Simulation summary

trigonal Al2B6N5P3 [P3m1, No. 156] | r²SCAN | volume 9.3 Å³ per atom
cubic Dy2CuAu [Fm-3m, No. 225] | r²SCAN | volume 22.1 Å³ per atom
HfNb2N [P4/nmm], +3% biaxial strain in the (001) plane | PET-MAD-S 1.6 (machine-learned potential) | volume 15.4 Å³ per atom
orthorhombic TiMo3 [Immm, No. 71] | GGA-PBEsol | volume 15.2 Å³ per atom
cubic CaPb3F8 [Pm-3m, No. 221] | GGA-PBEsol | volume 16.1 Å³ per atom
ScSbO4 [Cmmm], -2% biaxial strain in the (010) plane | r²SCAN | volume 11.5 Å³ per atom
trigonal In2GaSb2As [P3m1, No. 156] | r²SCAN | volume 30.8 Å³ per atom
TlCu3O2 [P-3m1] | r²SCAN (remark: doubtful: it relaxed to a cell whose proportions differ from the given one's by over 8%) | volume 15.9 Å³ per atom
orthorhombic Ir2NiAgAl4 [Cmmm, No. 65] | AM05 | volume 13.5 Å³ per atom
orthorhombic HfTaN [Cmmm, No. 65] | HSE | volume 14.3 Å³ per atom
anatase TiO2 [I41/amd], -1% biaxial strain in the (100) plane | GGA-PBEsol | volume 11.2 Å³ per atom [experimental value: unstrained TiO2 (I41/amd): volume = 11.37 Å³/atom (298 K, diffraction)]
Ti2GaN [R-3m] | r²SCAN | volume 12.9 Å³ per atom